[rev-vdW-DF2] CF₂O₃S₂ [P3₁21]: mean atomic volume = 13.7 Å³ per atom
[OFR2] Ru₂PtNiSi₄ [Amm2] (remark: doubtful: it includes the strain energy of another functional's geometry): formation energy per atom = -0.46 eV per atom
[PBEsol+DMFT] LaMnPtGe₂ [I4̄m2], -2% (001) biaxial strain: largest long-lived d-shell local moment in the paramagnetic state = 3.238 μB, largest instantaneous d-shell magnetic moment = 3.452 μB
[vdW-DF2] KNbO3 [P4mm], +1.8% shear strain between [110] and [001]: theoretical direct gap E_g,dir = 2.808 eV
[HSEsol] CsBi₄Te₆ [C2/m], +2% (100) biaxial strain: theoretical E_g = 0.79 eV [measured: unstrained CsBi4Te6 (C2/m): band gap = 0.1 eV (approximate value)]
[r2SCAN0] Sr₅PbSe₆ [P3̄1m]: theoretical direct gap E_g,dir = 4.150 eV
[DFT-r2SCAN] double perovskite Ca₃WO₆, (100)-plane biaxial strain: +1.5%, cell clamped out of plane: theoretical E_g = 3.55 eV [measured: unstrained Ca3WO6 (P21/c): band gap = 3.6 eV (powder, diffuse reflectance)]
[PET-OMAD-S (machine-learned potential)] CsRbPtH₄ [I4̄m2], [100] axis strained by +2%, remaining dimensions unchanged: ΔE vs. the undeformed cell = 0.498 meV/atom, σ (uniaxial, tension positive) = 0.363 GPa